Computed values

Crystal & Symmetry & Case & measured & Method & Remark & Result \\
\hline
BaPd2CdSn & P4/nmm & - & - & r²SCAN & - & computed band gap 0.00 eV \\
CaHf3B8 & P6/mmm & - & - & a learned potential, quasi-harmonic to first order, on a structure that the potential relaxed and DFT didn't & - & thermal expansion coefficient along the c axis at 300 K from a machine-learned potential 6.8 ppm/K \\
Ti2C & P4_2/mnm & gap: HSE06, wavelength: 248, period: 100, width: 30, height: 150 & - & r2SCAN, with independent particles & - & film RI at 248 nm 2.43; k (film, λ = 248 nm) 1.67 \\
Nb2CSe2(0001) surface & P-3m1 & - & - & r2SCAN+D4 & - & vacuum work function 5.25 eV \\
Ba2FeWO6 & I4/mmm & - & - & r2SCAN+U & - & net magnetization 0.00 μB/atom \\
LiNi3AlO8 & R-3m & - & - & r2SCAN+U & - & net magnetization 0.00 μB/atom \\
NF3·HF & Cm & - & - & BSE on r2SCAN & - & X-ray linear dichroism (XLD) at the nitrogen K edge 26.63 Mb; energy of the first N K-edge peak below the conduction band minimum (BSE) 9.0 eV \\
Be2GeSiP4 & I-4 & - & - & r²SCAN & - & formation energy from the elements -0.40 eV per atom \\
LaAsO & I4_1/amd & - & - & r²SCAN & - & net magnetization 0.00 μB/atom \\
AgZn3(010) surface & Pmm2 & - & - & r²SCAN & - & surface energy 0.92 J m⁻² \\
LiIn2S4 & Fd-3m & - & - & r²SCAN & - & maximum magnetic moment on an individual atom 0.18 μB; spontaneous magnetization 0.08 T; magnitude of the spin polarisation of the Fermi-level density of states 78 %; magnetic energy difference ΔE = E_other − EFM (lowest-energy other order) 5 meV per magnetic atom \\
CaMn2Al2 & I4/mmm & - & - & revTPSS & - & cell volume per atom 18.5 A^3/atom \\
LiSc2F7 & I-4m2 & - & - & r²SCAN & - & B0 57 GPa \\
RhAsSe & Pca2_1 & - & - & r2SCAN+rVV10 & - & B0 148 GPa \\
Al2Rh4O9 & P321 & temperature: 300 & - & Boltzmann equation in r2SCAN & - & mean phonon thermal conductivity at 300 K calculated with the r2SCAN functional 19.3 W/(m·K); smallest principal value of the lattice thermal conductivity tensor at 300 K from the Boltzmann transport equation with r²SCAN 17.52 W/(m·K); highest-to-lowest directional ratio of lattice thermal conductivity κl at 300 K obtained by solving the BTE with r2SCAN force constants 1.15; mean ratio of phonon line width to phonon frequency at 300 K (DFT-BTE, r2SCAN) 0.70 %; Wigner coherence term as a fraction of the total lattice thermal conductivity at 300 K (r2SCAN, Boltzmann transport) 2.51 % \\
Y3Te4 & R-3m & - & - & r2SCAN+rVV10 & - & shear modulus 18 GPa; tensile modulus 46 GPa \\
LiNiPO4 & Imma & - & - & r2SCAN+U & - & net magnetization 0.00 μB/atom \\
BaTiO(BO3)F & P6_3 & - & - & r²SCAN & - & cell volume per atom 12.8 A^3/atom \\
BaTlP & Pnma & temperature: 300 & - & r²SCAN & - & lattice thermal conductivity κL in the c direction at 300 K from the phonon BTE with the r2SCAN functional 1.41 W/(m·K) \\
BeW6O12 & P1 & - & - & r²SCAN & - & phononic thermal conductivity κph parallel to the crystallographic a axis at 300 K from the BTE at the r2SCAN level 20.18 W/(m·K); b-axis κl at T = 300 K obtained by solving the BTE with the r²SCAN functional 15.97 W/(m·K); lattice thermal conductivity κL in the c direction at 300 K from the phonon BTE with the r2SCAN functional 21.40 W/(m·K); phonon MFP at 50% of cumulative κL at 300 K from the Boltzmann transport equation with r2SCAN 238.7 nm; Tr(κL)/3 of the isotopically pure material at 300 K (BTE, r2SCAN functional) 18.73 W/(m·K); four-phonon contribution to the total scattering rate of heat-carrying phonons at 300 K (BTE, r2SCAN) 2.6 % \\
MgSnP2 & P4_12_12 & - & - & r²SCAN & - & density ρ 3.24 g/cm^3; signed distance to the hull of all other phases (positive above) 64 meV per atom; cohesive energy 3.29 eV per atom \\
CsTaW6SbO24(NO2) & R3 & - & - & r2SCAN+U & - & formation energy from the elements -2.05 eV per atom \\
Ta2O3Br3 & Amm2 & gap: G0W0, wavelength: 589, thickness: 500 & - & r2SCAN with independent particles and G0W0's gap & - & absorption coefficient at 589 nm 0.00 per μm; theoretical maximum solar cell efficiency for a film 500 nm thick 2.8 %; IPA optical dielectric constant 3.54 \\
Mg8TiSn7N16 & P1 & - & - & Meep, on r2SCAN with the gap of HSE06 & - & wire-grid polarizer extinction ratio at 193 nm 40.5 dB; wire-grid polarizer transmittance at 193 nm 26 % \\
PaCu3 & Pmmn & - & - & r²SCAN & - & density ρ 10.78 g/cm^3; signed distance to the hull of all other phases (positive above) 157 meV per atom; cohesive energy 4.42 eV per atom; total density of states (TDOS) at EF 0.72 per eV per atom \\
CaCdS2 & R-3m & - & - & r2SCAN+rVV10 & - & net magnetization 0.00 μB/atom \\
beta-WB & Cmcm & - & WB (I41/amd): bulk modulus = 381 GPa (powder, radial X-ray diffraction in a diamond anvil cell to 36 GPa) & r²SCAN & - & B0 361 GPa \\
Ca3LaIr & P4/mmm & - & - & r2SCAN, for the best-conducting or the mean polarisation & above a zero of ε1 at 4.07 eV that is too damped to count & ħω_p of the lowest plasmon (most conductive polarisation or polarisation average) 9.70 eV \\
SiTeS(211) surface & I2_12_12_1 & - & - & r2SCAN+rVV10 & perhaps lowered by a distortion & surface energy 0.65 J m⁻² \\
KNiF5(101) surface & P2_12_12_1 & no spin & - & r²SCAN & - & surface energy 0.36 J m⁻² \\
BaGe2P2 & P4_2mc & temperature: 300, bands: hse06, carriers: holes, doping: 19 & - & strained cells' levels (r2SCAN, without spin-orbit coupling) & - & hole deformation potential Ξh 0.7 eV \\
Hf2TiPt2AuZn3 & Cmcm & - & - & PBEsol & - & cell volume per atom 16.5 A^3/atom \\